Calculated properties

Formula & Symmetry & System & Method & Result & observed \\
\hline
SrLaAuSTe$_{2}$ & Cmcm, No. 63 & biaxially strained by -0.8% in the (001) plane & HSE06 & calculated energy band gap 1.47 eV & - \\
K$_{3}$Ta$_{2}$SbO$_{9}$ & P-3m1, No. 164 & - & r2SCAN+D3(BJ)-ATM & formation enthalpy -2.58 eV atom⁻¹ & - \\
Ti3C2Si & P63/mmc & - & HSE06 & N(E) within ~0.4 eV of E$_{F}$ 0.253 states/eV per atom & - \\
Zr$_{4}$Pt$_{2}$CN & P-3m1, No. 164 & - & PBEsol & cell volume per atom 15.6 Å³/atom & - \\
LaCu$_{2}$Zn$_{3}$ & P6/mmm, No. 191 & - & PBEsol & product of resistivity and electron mean free path in the ab plane 12.47 10⁻¹⁶ Ω m²; ρλ product along [001] 11.31 10⁻¹⁶ Ω m²; isotropic Poisson ratio (VRH) 0.294; speed of sound (longitudinal, polycrystalline) 4.512 km/s; transverse sound velocity v$_{t}$ of the polycrystalline aggregate 2.438 km/s; Debye temperature from elastic wave velocities 318.9 K & - \\
tetragonal SrNbNiAs2 & I-4m2 & - & PBEsol+DMFT & calculated energy band gap 0.00 eV & - \\
CdZn3S3Se & R3m & - & PBEsol & cell volume per atom 21.3 Å³/atom & - \\
MgCdGe2P3As & P1 & - & vdW-DF3-opt1 & harmonic mean of the directional hole effective masses 0.194 m_0 & - \\
Ca4PAsO & I4mm & - & r²SCAN & density 3.005 g/cm^3; average nearest-neighbor distance 2.554 Å; a 4.521 Å; cell parameter along the c axis 15.26 Å; mean distance d$_{avg}$ of the 9 nearest atoms from the As site 3.149 Å & - \\
Ba3La & P4/mmm & - & WC & mean Fermi speed 3.271 10⁵ m/s; C$_{13}$ 10.90 GPa & - \\
2H delafossite copper(I) aluminate & - & - & PBEsol & cell volume per atom 10.0 Å³/atom & volume 9.99 Å³/atom (diffraction) \\
Hg2CdTe3 & Imm2 & - & B1WC & calculated minimum direct band gap 0.296 eV & - \\
antiperovskite Mn3PtN & Pm-3m & on the lattice of Mn3CuN & HSE06 & total magnetic moment per atom 2.40 μB/atom & - \\
VFeO$_{3}$ & R3c, No. 161 & - & r²SCAN & density 5.136 g/cm^3; average nearest-neighbor distance 1.951 Å; a 5.046 Å; cell parameter along the c axis 13.62 Å; mean bond length at the Fe site for 6-fold coordination 2.069 Å; mean bond length at the V site for 6-fold coordination 1.982 Å & - \\
AgAsO$_{3}$ & C2/m, No. 12 & - & r²SCAN & mean bond length at the As site for 6-fold coordination 1.848 Å & - \\
cadmium gallate (CdGa$_{2}$O$_{4}$) & P-42m, No. 111 & +2.4% equibiaxial strain in (001), other strain components zero & r2SCAN+D4 & minimum optical phonon frequency ω$_{min}$ at the Γ point (imaginary modes negative) 90.78 cm^-1; average high-frequency dielectric constant 3.592; static refractive index n(0) averaged over directions 1.895 & - \\